DFT results

[r2SCAN] scandium aluminum fluoride (ScAlF6) in P312: bulk modulus = 72 GPa
[HSE06 with spin-orbit coupling where it matters, at 300 K] orthorhombic Sb2S3, carriers: electrons: density-of-states mass of the electrons in HSE06 = 1.29 mₑ
[Boltzmann equation in r2SCAN] Ag2AlBO4 in I-4: share of the lattice thermal conductivity that is tunnelling between modes at 300 K by the Boltzmann equation in r2SCAN = 11.89 %, ratio of the best direction's lattice thermal conductivity to the worst's at 300 K by the Boltzmann equation in r2SCAN = 1.19, lattice thermal conductivity in its worst direction at 300 K by the Boltzmann equation in r2SCAN = 2.63 W/(m K), mean width of the phonons, as a share of their frequency, at 300 K by the Boltzmann equation in r2SCAN = 3.44 %, mean lattice thermal conductivity at 300 K by the Boltzmann equation in r2SCAN = 2.96 W/(m K)
[r2SCAN] magnesium copper antimonide (MgCuSb) in I-4c2: volume = 19.6 Å³/atom [experimental value: MgCuSb (F-43m): volume 19.55 Å³/atom (diffraction)]
[r2SCAN] TiTaO4 in Pmn21, (011) surface: surface energy = 0.93 J/m2
[r2SCAN] ordered In0.8Ga0.2N(120) surface in I-4: surface energy = 1.59 J/m2
[r2SCAN+U+rVV10] Cu(CO2)(BF4) in C2, (100) surface: surface energy = 0.10 J/m2
[AMSET without the carriers' screening of phonons (r2SCAN's bands fitted to HSE06's, with spin-orbit coupling)] calcium tungsten oxide (Ca2W3O8) in Cm: share of polar phonons in the pure crystal's scattering of electrons at 900 K = 95 %, ratio of the best axis's peak power factor with electrons at 900 K by AMSET to the worst axis's at that doping = 35.7, peak power factor with electrons at 900 K by AMSET along the best axis = 6.6 μW/(cm K²), conductivity with 10¹⁹ electrons per cm³ at 900 K by AMSET = 1 S/cm, mobility with 10¹⁹ electrons per cm³ at 900 K by AMSET = 0.0 cm²/(V s)
[HSE06] CsInSi7Te12 in P1: formation energy = -0.26 eV/atom
[r2SCAN] lithium bismuth oxide (Li4Bi2O) in Cmmm, wavelength: 633, thickness: 10: yellowness b* = 1, chroma C* = 7, share of sunlight that a flat surface absorbs = 19 %, transmittance of daylight through a film 10 nm thick = 72 %, width of the hyperbolic range of photon energy = 1.25 eV, contrast of the reflectance between polarisations at 633 nm = 40 points
[r2SCAN+U] sodium copper vanadium oxide (NaCu2VO4) in Pmn2_1: magnetic moment = 0.00 μB/atom
[r2SCAN] ThAu2 in P6/mmm: density = 15.20 g/cm³, energy above competing phases = -61 meV/atom, cohesive energy = 5.01 eV/atom, states at Fermi level = 0.52 per eV per atom
[r2SCAN+U] bismuth cobalt niobium oxide (Bi3Co2NbO9) in Pc: density = 8.39 g/cm³
[r2SCAN+rVV10] LiCu4B9C12N9I5 in P1: density = 3.76 g/cm³, energy above competing phases = 44 meV/atom, cohesive energy = 6.14 eV/atom
[r2SCAN] Y4As3Se in Pm-3m: volume = 24.4 Å³/atom
[G0W0@r2SCAN] neodymium zirconium oxide (Nd2Zr3O9) in P-1, start: r²SCAN (remark: 4f levels left out): least direct gap by G0W0 from r2SCAN = 5.79 eV, excess of the least direct gap over the band gap by G0W0 from r2SCAN = 0.16 eV